Calculated properties

Calculations on a Ga substitutional on Cu in copper cobalt sulfide (I4_1/amd, tetragonal) (on 1 of 4 sublattice sites) with DFT (PBE) (remark: doubtful: it includes the strain energy of another functional's geometry) yield a substitution energy E_sub of -0.68 eV.
With DFT-LDA, we obtain for a sheet of gold monobromide (P4_2/ncm, tetragonal) (thickness 1 layer) an electron affinity χ of 3.71 eV.
With PBE+D3, we obtain for ordered Cd0.25Zn0.75O (R3m, rhombohedral) (remark: doubtful: it includes the strain energy of another functional's geometry) a ΔHf of -1.32 eV per atom.
Calculations on the (010) facet of Ni3AgZn4 intermetallic (Cmmm, orthorhombic) (thickness t = 6.0 Å) with MACE-MPA-0 (machine-learned potential) yield a surface energy σ of 1.57 J m-2.
Calculations on the (010) facet of ordered Hf1.5Ti0.5N (Amm2, orthorhombic) (thickness t = 7.5 Å) with revPBE (remark: doubtful: it includes the strain energy of another functional's geometry) yield a surface energy σ of 2.36 J m-2.
Calculations on NbPSe (Immm, orthorhombic) with DFT (r2SCAN) yield an atomic volume of 17.6 Å³ per atom. As measured, it has a volume of 17.15 Å³/atom (diffraction).
With PET-OMAD-S+D3(BJ) (machine-learned potential), we obtain for ordered CdSe0.25S0.75 (P-43m, cubic) a compression modulus of 63 GPa.
With rev-vdW-DF2, we obtain for a sheet of orthorhombic arsenic (thickness 1 layer) a cleavage energy of 0.51 J m-2.
Calculations on α-cristobalite silicon dioxide (P4_32_12, tetragonal) with DFT (PBEsol) yield a unit-cell parameter a of 5.023 Å, a lattice constant c of 7.001 Å, a density ρ of 2.259 g/cm^3, an average nearest-neighbor distance ⟨dNN⟩ of 1.616 Å and a minimum interatomic distance of 1.616 Å. In the lab, SiO2 (P43212) shows a = 4.973, c = 6.927 Å (low cristobalite, from used silica brick, X-ray diffraction) and a density of 2.26 g/cm³ (cristobalite, X-ray density, phase in fly ash sintered at 1200 C, X-ray diffraction).
With DFT (PBEsol), we obtain for iron monoboride (Cmcm, orthorhombic) an atomic volume of 7.7 Å³ per atom. In experiments on FeB (Pnma), the volume is 8.23 Å³/atom (300 K, diffraction).
With PET-OMat-S (machine-learned potential), we obtain for the (11-20) surface of K2Sn2CTe (P3m1) (5.7 Å film) a surface energy σ of -0.03 J m-2.
With MACE-MPA-0 (machine-learned potential), we obtain for ordered Sn0.5Si0.5O2 (P2_1, monoclinic) a Voigt–Reuss–Hill shear modulus of 16.27 GPa, a Hill-averaged Young's modulus of 40.12 GPa and a Poisson's ratio (Hill) of 0.233.
Calculations on the (100) facet of γ-TiCu (thickness t = 9.4 Å) with DFT (PBEsol) yield an average DOS within approximately ±0.2 eV of the Fermi level of 0.825 states/eV per atom.
Calculations on indium gallium aluminum arsenide (InGaAl10As12) (Amm2, orthorhombic) with RPBE+D3 (remark: doubtful: it includes the strain energy of another functional's geometry) yield a ΔHf of -0.45 eV per atom.
Calculations on a (100) film of Mn2AlSb (about 10 Å thick (on the ordered crystal's own axes)) with DFT (r2SCAN) yield an average DOS within approximately ±0.2 eV of the Fermi level of 0.601 states/eV per atom, a spin polarization around the Fermi energy of -32.49 % and a largest local spin magnetic moment μ_spin of 3.671 μ_B.
Calculations on ordered PbSi0.25Ge1.75 (P3m1, trigonal) with PET-OMat-S (machine-learned potential) yield a Voigt–Reuss–Hill shear modulus of 19.47 GPa, a Hill-averaged Young's modulus of 50.77 GPa, an ω_max(Γ) of the simulation cell of 322.4 1/cm and an enthalpy of mixing ΔH_mix from the P-6m2 end members PbGe2 and PbSi2 of 2.149 meV atom⁻¹.
With EAM (force field), we obtain for the (010) surface of Fe5Ni (Cmmm) (7.8 Å film) a surface energy σ of 1.61 J m-2.
With DFT (PBE), we obtain for ZrTiSi2N4O2 (P1) a ΔHf of -1.74 eV per atom.
With DFT (PBEsol), we obtain for aluminium niobate (Pbcn, orthorhombic) an atomic volume of 10.0 Å³ per atom.
With MACE-MPA-0 (machine-learned potential), we obtain for Ti2SiGe (Cmmm) a ΔHf of -0.49 eV per atom.
With r2SCAN+rVV10, we obtain for neutral Ge on the Si site in ordered Ge0.5Si0.5O2 (Cmmm, orthorhombic) (supercell size: 24 atoms, reference: pure elements) a formation enthalpy of 3.24 eV.
Calculations on CeRuPO (P4/nmm, tetragonal) with LAK yield an average DOS within approximately ±0.4 eV of the Fermi level of 0.456 states/eV per atom, a spin polarization around the Fermi energy of 56.26 % and a largest local spin magnetic moment μ_spin of 0.858 μ_B.
With optB88-vdW, we obtain for the (010) facet of lanthanum yttrium scandium oxide (La2YScO6) (Cm, monoclinic) (thickness t = 3.7 Å) (remark: doubtful: it includes the strain energy of another functional's geometry) a surface energy σ of 1.02 J m-2.
Calculations on Pb3SnGe2P6 (P31m, trigonal) with MACE-MPA-0 (machine-learned potential) (remark: doubtful: it includes the strain energy of another functional's geometry) yield a ΔHf of 0.10 eV per atom.